Calculated properties

At the PBEsol level, Ba2ZrPbO6 [P4/mmm, tetragonal] (uniaxial strain ε = +2% along [001]) shows an average volume per atom of 15.3 Å3/atom.
According to PBE, α-PbO2-type TiO2 ((010) plane strained biaxially by -1.5%) has an average volume per atom of 10.3 Å3/atom. When unstrained TiO2 (P42/mnm) is measured, the volume is 10.38 Å³/atom (diffraction).
At the WC level, Sr2TiNbO6 [P4/mmm, tetragonal] ((110) plane strained biaxially by +0.8%) shows an average volume per atom of 12.6 Å3/atom.
At the PBEsol level, ordered PbMo0.5W0.5O4 [I-4, tetragonal] (uniaxial strain ε = -1% along [110]) shows an average volume per atom of 14.7 Å3/atom.
At the PBE+D3(BJ) level, zinc-blende CdSe [F-43m] (+1.5% biaxial strain in the (111) plane) shows an average volume per atom of 29.1 Å3/atom. Measurements on unstrained CdSe (P63mc) find a volume of 28.05 Å³/atom (diffraction).
At the r²SCAN level, ordered Hf0.5Zr0.5O2 [R-3m, rhombohedral] shows an average volume per atom of 10.8 Å3/atom.
At the r2SCAN+D3(BJ) level, Bi5SbSe2Te7 [P3m1, trigonal] ((0001) plane strained biaxially by -0.5%) shows an average volume per atom of 33.0 Å3/atom.
According to PBE, Zn3Ga [Immm] (+1% biaxial strain in the (001) plane) has an average volume per atom of 16.7 Å3/atom.
At the vdW-DF-C09 level, ordered Sn0.5Ge0.5N [Ima2, orthorhombic] ((001) plane strained biaxially by -1.5%) shows an average volume per atom of 13.9 Å3/atom.
According to PBE, ε-FeSi [P2_13, cubic] ((111) plane strained biaxially by -1%) has an average volume per atom of 10.8 Å3/atom.
At the PBE level, HfS2 [P4_2/nmc, tetragonal] shows an average volume per atom of 20.4 Å3/atom.
At the MACE-MPA-0 (machine-learned potential) level, Ta2Nb2MoC5 [R-3m, rhombohedral] shows an average volume per atom of 11.1 Å3/atom.
According to PBEsol+U, ordered Mg0.5Zn0.5O [P3m1, trigonal] (pressurized to 1.5 GPa) has an average volume per atom of 11.8 Å3/atom.
At the LAK level, Ti2CN [P4/mmm, tetragonal] (pressurized to 4 GPa) shows an average volume per atom of 9.9 Å3/atom.
At the PBEsol level, Ru6Ir [P-3m1, trigonal] (pressurized to 1.5 GPa) shows an average volume per atom of 13.4 Å3/atom.
At the PET-OMAD-S (machine-learned potential) level, Nb3CN [R3m, rhombohedral] shows an average volume per atom of 12.5 Å3/atom.